At the MACE-MPA-0+D3(BJ) (machine-learned potential) level, ordered Ta<sub>0.5</sub>Nb<sub>0.5</sub>N (space group Imm2) shows a Hill-averaged shear modulus G<sub>H</sub> of 163.4 GPa, a Young's modulus E in the Hill approximation of 429.3 GPa, a Poisson's ratio ν<sub>H</sub> in the Hill approximation of 0.314, a longitudinal wave speed c<sub>L</sub> in a polycrystal of 7.185 km/s, a polycrystalline shear wave velocity of 3.741 km/s and a Debye temperature (elastic) of 564.9 K.

According to PET-MAD-S 1.6 (machine-learned potential), cubic SrTiO3 (space group Pm-3m) has a Hill-averaged shear modulus G<sub>H</sub> of 114.8 GPa, a Young's modulus E in the Hill approximation of 282.7 GPa, an elastic tensor component C<sub>11</sub> of 330.9 GPa, an elastic tensor component C<sub>12</sub> of 97.97 GPa, an elastic tensor component C<sub>44</sub> of 113.7 GPa and a Poisson's ratio ν<sub>H</sub> in the Hill approximation of 0.232. In the lab, it shows a shear modulus of 117 GPa (perovskite, isotropic aggregate value), a Young's modulus of 285 GPa, a C11 of 318.1 GPa (cubic, single crystal), a C12 of 102.5 GPa (cubic, single crystal), a C44 of 123.6 GPa (single crystal, 293 K, ultrasonic) and a Poisson's ratio of 0.236.

At the SevenNet-0 (machine-learned potential) level, MnFeNi<sub>6</sub> (space group P4/mmm) shows a Hill-averaged shear modulus G<sub>H</sub> of 57.72 GPa, a Young's modulus E in the Hill approximation of 155.7 GPa, an elastic tensor component C<sub>11</sub> of 222.8 GPa, an elastic tensor component C<sub>12</sub> of 145.1 GPa, an elastic tensor component C<sub>13</sub> of 146.7 GPa and an elastic tensor component C<sub>33</sub> of 221.1 GPa.

According to MACE-MPA-0 (machine-learned potential), Suzuki-type Li<sub>6</sub>FeCl<sub>8</sub> has a Hill-averaged shear modulus G<sub>H</sub> of 17.50 GPa, a Young's modulus E in the Hill approximation of 44.43 GPa, an elastic tensor component C<sub>11</sub> of 49.59 GPa, an elastic tensor component C<sub>12</sub> of 23.33 GPa, an elastic tensor component C<sub>44</sub> of 21.22 GPa and a Poisson's ratio ν<sub>H</sub> in the Hill approximation of 0.269.

According to Stillinger-Weber (force field), Cd4HgSe5 (space group I-4m2) has a Hill-averaged shear modulus G<sub>H</sub> of 28.41 GPa, a Young's modulus E in the Hill approximation of 72.34 GPa, an elastic tensor component C<sub>11</sub> of 93.90 GPa, an elastic tensor component C<sub>12</sub> of 27.62 GPa, an elastic tensor component C<sub>13</sub> of 37.91 GPa and an elastic tensor component C<sub>33</sub> of 83.59 GPa.

At the SevenNet-0+D3(BJ) (machine-learned potential) level, ordered Ga<sub>0.8</sub>Al<sub>0.2</sub>P (space group R3m) shows a Hill-averaged shear modulus G<sub>H</sub> of 27.20 GPa, a Young's modulus E in the Hill approximation of 73.27 GPa, an elastic tensor component C<sub>11</sub> of 120.7 GPa, an elastic tensor component C<sub>12</sub> of 62.27 GPa, an elastic tensor component C<sub>13</sub> of 56.58 GPa and an elastic tensor component C<sub>33</sub> of 126.3 GPa.

According to MACE-MPA-0 (machine-learned potential), Cs6OI4 (space group R-3c) has a Hill-averaged shear modulus G<sub>H</sub> of 5.09 GPa, a Young's modulus E in the Hill approximation of 12.94 GPa, an elastic tensor component C<sub>11</sub> of 16.33 GPa, an elastic tensor component C<sub>12</sub> of 5.89 GPa, an elastic tensor component C<sub>13</sub> of 4.76 GPa and an elastic tensor component C<sub>33</sub> of 21.88 GPa.

According to PET-MAD-S 1.6 (machine-learned potential), Ag<sub>2</sub>Cu<sub>3</sub>InSn<sub>2</sub> (space group Pm) has a Hill-averaged shear modulus G<sub>H</sub> of 18.83 GPa, a Young's modulus E in the Hill approximation of 52.39 GPa, a Poisson's ratio ν<sub>H</sub> in the Hill approximation of 0.391, a longitudinal wave speed c<sub>L</sub> in a polycrystal of 3.458 km/s, a polycrystalline shear wave velocity of 1.463 km/s and a Debye temperature (elastic) of 188.3 K.

At the r2SCAN+rVV10 level, HfSnS<sub>4</sub> (space group P-3m1) shows a Hill-averaged shear modulus G<sub>H</sub> of 25.32 GPa, a Young's modulus E in the Hill approximation of 62.21 GPa, an elastic tensor component C<sub>11</sub> of 147.1 GPa, an elastic tensor component C<sub>12</sub> of 33.62 GPa and an elastic tensor component C<sub>13</sub> of 9.94 GPa.

According to MACE-MPA-0 (machine-learned potential), CoAg<sub>2</sub>Al<sub>3</sub> (space group P3m1) has a Hill-averaged shear modulus G<sub>H</sub> of 37.47 GPa, a Young's modulus E in the Hill approximation of 100.1 GPa, an elastic tensor component C<sub>11</sub> of 147.1 GPa, an elastic tensor component C<sub>12</sub> of 78.19 GPa, an elastic tensor component C<sub>13</sub> of 68.45 GPa and an elastic tensor component C<sub>33</sub> of 198.4 GPa.

At the PET-OMAD-S (machine-learned potential) level, SrOs4Sb12 (space group Im-3) shows a Hill-averaged shear modulus G<sub>H</sub> of 42.87 GPa, a Young's modulus E in the Hill approximation of 111.4 GPa, an elastic tensor component C<sub>11</sub> of 173.1 GPa, an elastic tensor component C<sub>12</sub> of 52.06 GPa, an elastic tensor component C<sub>44</sub> of 33.94 GPa and a Poisson's ratio ν<sub>H</sub> in the Hill approximation of 0.299.

According to PET-OMat-S+D3(BJ) (machine-learned potential), Cd<sub>2</sub>V<sub>2</sub>O<sub>7</sub> (space group Fd-3m) has a Hill-averaged shear modulus G<sub>H</sub> of 88.61 GPa, a Young's modulus E in the Hill approximation of 227.0 GPa, an elastic tensor component C<sub>11</sub> of 278.1 GPa, an elastic tensor component C<sub>12</sub> of 119.8 GPa, an elastic tensor component C<sub>44</sub> of 95.55 GPa and a Poisson's ratio ν<sub>H</sub> in the Hill approximation of 0.281.

At the PBEsol level, ordered Cd<sub>0.5</sub>Hg<sub>0.5</sub>Se (space group P-4m2) (remark: doubtful) shows a Hill-averaged shear modulus G<sub>H</sub> of 13.47 GPa, a Young's modulus E in the Hill approximation of 37.18 GPa, a Poisson's ratio ν<sub>H</sub> in the Hill approximation of 0.380, a longitudinal wave speed c<sub>L</sub> in a polycrystal of 3.196 km/s, a polycrystalline shear wave velocity of 1.405 km/s and a Debye temperature (elastic) of 154.3 K.

According to MACE-MPA-0 (machine-learned potential), MnFe5Ni6 (space group P4/mmm) has a Hill-averaged shear modulus G<sub>H</sub> of 84.24 GPa, a Young's modulus E in the Hill approximation of 215.2 GPa, an elastic tensor component C<sub>11</sub> of 280.4 GPa, an elastic tensor component C<sub>12</sub> of 56.65 GPa, an elastic tensor component C<sub>13</sub> of 125.5 GPa and an elastic tensor component C<sub>33</sub> of 290.5 GPa.

According to PBE, SrZnO<sub>2</sub> (space group P4/mmm) has a Hill-averaged shear modulus G<sub>H</sub> of 62.75 GPa, a Young's modulus E in the Hill approximation of 157.2 GPa, an elastic tensor component C<sub>11</sub> of 182.9 GPa, an elastic tensor component C<sub>12</sub> of 78.19 GPa, an elastic tensor component C<sub>13</sub> of 57.58 GPa and an elastic tensor component C<sub>33</sub> of 201.2 GPa.

At the MACE-MPA-0 (machine-learned potential) level, C (space group P43212) shows a Hill-averaged shear modulus G<sub>H</sub> of 445.9 GPa, a Young's modulus E in the Hill approximation of 1001 GPa, a ΔE relative to P63/mmc of 941.0 meV atom⁻¹, a Poisson's ratio ν<sub>H</sub> in the Hill approximation of 0.122, an empirical Vickers hardness estimate of 67.33 GPa and a longitudinal wave speed c<sub>L</sub> in a polycrystal of 16.88 km/s. In the lab, C (diamond, Fd-3m) shows a shear modulus of 535 GPa (Voigt-Reuss-Hill average), a Young's modulus of 1000 GPa, a Poisson's ratio of 0.07 (CVD), a Knoop hardness of 7000 kgf/mm², or 68.65 GPa (298 K) and a longitudinal speed of sound of 17.5 km/s.

At the MACE-MPA-0 (machine-learned potential) level, GeZrO4 (space group P21/c) shows a Hill-averaged shear modulus G<sub>H</sub> of 94.74 GPa, a Young's modulus E in the Hill approximation of 242.6 GPa and a ΔE relative to P-4m2 of -143.3 meV atom⁻¹.

According to PET-OMAD-S (machine-learned potential), ordered Ta<sub>0.5</sub>Nb<sub>0.5</sub>P (space group P-6m2) has a Hill-averaged shear modulus G<sub>H</sub> of 52.11 GPa, a Young's modulus E in the Hill approximation of 142.3 GPa, an elastic tensor component C<sub>11</sub> of 217.3 GPa, an elastic tensor component C<sub>12</sub> of 129.9 GPa, an elastic tensor component C<sub>13</sub> of 171.5 GPa and an elastic tensor component C<sub>33</sub> of 238.0 GPa.

At the PET-OMat-S+D3(BJ) (machine-learned potential) level, ordered InTe<sub>0.5</sub>Se<sub>0.25</sub>S<sub>0.25</sub> (space group P3m1) shows a Hill-averaged shear modulus G<sub>H</sub> of 12.75 GPa, a Young's modulus E in the Hill approximation of 33.03 GPa, an elastic tensor component C<sub>11</sub> of 56.46 GPa, an elastic tensor component C<sub>12</sub> of 20.98 GPa, an elastic tensor component C<sub>13</sub> of 13.31 GPa and an elastic tensor component C<sub>33</sub> of 39.95 GPa.

According to r2SCAN, CdMg<sub>2</sub>SeTe<sub>2</sub> (space group P3m1) has a Hill-averaged shear modulus G<sub>H</sub> of 14.91 GPa, a Young's modulus E in the Hill approximation of 39.97 GPa, an elastic tensor component C<sub>11</sub> of 65.68 GPa, an elastic tensor component C<sub>12</sub> of 31.43 GPa and an elastic tensor component C<sub>13</sub> of 27.54 GPa.

According to Stillinger-Weber (force field), HgZnSe2 (space group P3m1) has a Hill-averaged shear modulus G<sub>H</sub> of 23.02 GPa, a Young's modulus E in the Hill approximation of 61.15 GPa, an elastic tensor component C<sub>11</sub> of 99.98 GPa, an elastic tensor component C<sub>12</sub> of 47.06 GPa, an elastic tensor component C<sub>13</sub> of 38.73 GPa and an elastic tensor component C<sub>33</sub> of 87.14 GPa.

According to PBE, Te (space group Pm-3m) (remark: doubtful) has a Hill-averaged shear modulus G<sub>H</sub> of 7.57 GPa, a Young's modulus E in the Hill approximation of 21.63 GPa, an elastic tensor component C<sub>11</sub> of 77.22 GPa and an elastic tensor component C<sub>12</sub> of 36.99 GPa. As measured, Te (P3121) has a Young's modulus of 41 GPa. As measured, Te (trigonal, P3121) has a shear modulus of 15.5 GPa (polycrystal, 293 K).

According to WC, Mg2Pb (space group Fm-3m) has a Hill-averaged shear modulus G<sub>H</sub> of 23.91 GPa, a Young's modulus E in the Hill approximation of 59.74 GPa, an elastic tensor component C<sub>11</sub> of 67.49 GPa, an elastic tensor component C<sub>12</sub> of 25.86 GPa, an elastic tensor component C<sub>44</sub> of 26.22 GPa and a Poisson's ratio ν<sub>H</sub> in the Hill approximation of 0.249. In experiments on it, the shear modulus is 28.3 GPa, the Young's modulus is 68.2 GPa, the C11 is 71.7 GPa, the C12 is 22.1 GPa, the C44 is 30.9 GPa and the Poisson's ratio is 0.21.

At the PET-MAD-S 1.6 (machine-learned potential) level, ZrWC (space group Pm) shows a Hill-averaged shear modulus G<sub>H</sub> of 111.9 GPa, a Young's modulus E in the Hill approximation of 286.6 GPa, a maximum zone-centre phonon frequency ω<sub>max</sub> of the modelled cell of 568.2 cm^-1 and a ΔE relative to the Ima2 configuration of -29.31 meV atom⁻¹.

According to PET-OMat-S (machine-learned potential), CoCu (space group Pmmn) has a Hill-averaged shear modulus G<sub>H</sub> of 67.73 GPa, a Young's modulus E in the Hill approximation of 178.9 GPa, a Poisson's ratio ν<sub>H</sub> in the Hill approximation of 0.320, a longitudinal wave speed c<sub>L</sub> in a polycrystal of 5.345 km/s, a polycrystalline shear wave velocity of 2.748 km/s and a Debye temperature (elastic) of 407.8 K.

At the MACE-MPA-0 (machine-learned potential) level, AgCuAl3 (space group R3m) shows a Hill-averaged shear modulus G<sub>H</sub> of 28.85 GPa, a Young's modulus E in the Hill approximation of 77.96 GPa, an elastic tensor component C<sub>11</sub> of 120.5 GPa, an elastic tensor component C<sub>12</sub> of 70.31 GPa, an elastic tensor component C<sub>13</sub> of 67.55 GPa and an elastic tensor component C<sub>33</sub> of 135.2 GPa.

According to MACE-MPA-0 (machine-learned potential), LaCu<sub>3</sub>S<sub>3</sub> (space group R-3) has a Hill-averaged shear modulus G<sub>H</sub> of 31.61 GPa, a Young's modulus E in the Hill approximation of 81.74 GPa, an elastic tensor component C<sub>11</sub> of 109.5 GPa, an elastic tensor component C<sub>12</sub> of 39.42 GPa, an elastic tensor component C<sub>13</sub> of 41.61 GPa and an elastic tensor component C<sub>33</sub> of 130.1 GPa.

At the PET-OMAD-S (machine-learned potential) level, TaAl (space group Cmmm) (remark: doubtful: it relaxed to a cell whose proportions differ from the given one's by over 8%) shows a Hill-averaged shear modulus G<sub>H</sub> of 52.33 GPa, a Young's modulus E in the Hill approximation of 141.4 GPa, a Poisson's ratio ν<sub>H</sub> in the Hill approximation of 0.352, a longitudinal wave speed c<sub>L</sub> in a polycrystal of 4.648 km/s, a polycrystalline shear wave velocity of 2.224 km/s and a Debye temperature (elastic) of 293.6 K.

At the PET-MAD-S 1.6 (machine-learned potential) level, ZnN<sub>4</sub>H<sub>8</sub>Br<sub>2</sub> (space group C2/m) shows a Hill-averaged shear modulus G<sub>H</sub> of 13.29 GPa, a Young's modulus E in the Hill approximation of 33.62 GPa, a Poisson's ratio ν<sub>H</sub> in the Hill approximation of 0.265, a longitudinal wave speed c<sub>L</sub> in a polycrystal of 3.686 km/s, a polycrystalline shear wave velocity of 2.084 km/s and a Debye temperature (elastic) of 315.4 K.

At the PET-OMat-S (machine-learned potential) level, HfVTaN<sub>3</sub> (space group P3m1) shows a Hill-averaged shear modulus G<sub>H</sub> of 109.1 GPa, a Young's modulus E in the Hill approximation of 286.9 GPa, an elastic tensor component C<sub>11</sub> of 384.7 GPa, an elastic tensor component C<sub>12</sub> of 162.9 GPa, an elastic tensor component C<sub>13</sub> of 217.8 GPa and an elastic tensor component C<sub>33</sub> of 356.7 GPa.

At the LDA level, cuprite (Cu<sub>2</sub>O) shows a Hill-averaged shear modulus G<sub>H</sub> of 4.58 GPa, a Young's modulus E in the Hill approximation of 13.60 GPa and an elastic tensor component C<sub>44</sub> of 3.29 GPa. In the lab, Cu2O (Pn-3m) shows a shear modulus of 10.35 GPa (cuprite), a Young's modulus of 30.12 GPa (cuprite, 293 K) and a C44 of 10.9 GPa (cubic).

According to MACE-MPA-0 (machine-learned potential), Ni<sub>3</sub>Au<sub>3</sub>Sn<sub>2</sub> (space group Pm) has a Hill-averaged shear modulus G<sub>H</sub> of 21.18 GPa, a Young's modulus E in the Hill approximation of 59.95 GPa, a Poisson's ratio ν<sub>H</sub> in the Hill approximation of 0.415, a longitudinal wave speed c<sub>L</sub> in a polycrystal of 3.376 km/s, a polycrystalline shear wave velocity of 1.285 km/s and a Debye temperature (elastic) of 171.3 K.